Task: estimate the DFT (PBEsol) result for the (11-20) facet of CdHgSeTe [P3m1] (slab thickness = 4.5 Å).
Answer: surface energy 0.16 J/m2

Task: estimate the PET-OMat-S (machine-learned potential) result for the (100) facet of CoNiAl₂ [I4/mmm] (slab thickness = 6.1 Å).
Answer: surface energy 1.76 J/m2

Task: estimate the DFT (PBE) result for zinc-blende AlAs [F-43m] (remark: doubtful).
Answer: volume 23.6 Å³/atom
Experiment gives it a volume of 22.67 Å³/atom (diffraction).

Task: estimate the PET-MAD-S 1.6 (machine-learned potential) result for ZnAg [C2/m] (remark: doubtful: the cell and its end members may not have kept one structure).
Answer: energy of mixing from Zn and Ag in the P63/mmc structure -54.03 meV/atom

Q: What does DFT (PBE) give for the neutral nickel self-interstitial (Niᵢ) in NiAs₂O₆ [P-31m] (simulation box of 27 atoms)?
A: The largest shift of a host atom is 0.298 Å.

Q: What does HSE06 hybrid DFT give for the (11-20) facet of Hg₂ZnS₂Se [P3m1] (slab thickness = 8.3 Å)?
A: The calculated band gap is 1.81 eV.

Q: What does PBE+D3(BJ) give for a two-dimensional structure of TiSnS₂Se₂ [C2/m] (number of layers: 1)?
A: The density of states within about 0.2 eV of the Fermi level is 0.216 states/eV per atom.

Q: What does DFT (PBE) give for a neutral Te-on-S antisite in Mg3Cd3S3Te2Se [P31m] (36-atom cell)?
A: The mean outward shift of the defect site's first shell of neighbours is 0.226 Å and the largest shift of a host atom is 0.314 Å.